Relaxed structures from a DFT study of interstitial C in CdS (F-43m)

They can include metastable forms and reference structures, such as a clean host or a free molecule. Learned potentials proposed many of the starting structures, and made any amorphous part.

A periodic cell (CCd27S27, atomic moments summing to 1.1 μB), relaxed in r2SCAN:
55
Lattice="-8.8163 0 8.8163 0 8.8163 8.8163 -8.8163 8.8163 0" pbc="T T T"
Cd -0.358 0.445 0.365
Cd -3.055 0.065 3.055
S -4.385 4.386 4.385
S -7.313 7.324 4.358
S -10.269 10.293 4.415
Cd -8.744 2.938 5.823
Cd -5.834 5.887 5.84
Cd -8.78 8.801 5.832
Cd -11.78 11.729 5.895
S -10.228 13.191 7.249
S -7.304 4.4 7.311
S -10.248 7.312 7.294
S -4.349 7.326 7.32
S -13.257 10.187 7.292
S -7.295 10.252 7.299
S -8.222 15.921 8.204
Cd -5.818 2.936 8.748
Cd -11.787 2.982 8.825
Cd -8.78 5.873 8.781
Cd -11.724 8.8 8.762
Cd -5.83 8.802 8.781
Cd -8.762 11.768 8.758
Cd -11.624 14.712 8.752
S -13.203 7.292 10.204
S -10.213 10.239 10.213
S -13.111 13.183 10.184
S -7.251 13.193 10.226
S -10.261 4.405 10.265
S -7.291 7.312 10.251
S -4.413 10.294 10.273
S -16.094 10.366 10.334
S -10.426 16.213 10.434
Cd -14.584 14.651 11.643
Cd -8.748 14.711 11.63
Cd -11.743 5.88 11.739
Cd -14.657 8.761 11.687
Cd -8.764 8.8 11.721
Cd -11.682 11.716 11.685
Cd -8.823 2.982 11.786
Cd -5.898 11.732 11.777
S -13.127 10.193 13.135
S -16.015 13.15 13.138
S -10.181 13.183 13.118
S -10.204 7.292 13.201
S -13.219 16.087 13.22
S -7.293 10.19 13.256
Cd -14.608 11.64 14.61
Cd -17.46 14.628 14.556
Cd -11.645 14.652 14.585
Cd -11.679 8.762 14.662
Cd -14.756 17.409 14.751
C -15.85 15.824 15.851
S -13.135 13.151 16.02
S -10.327 10.368 16.103
Cd -14.563 14.631 17.457
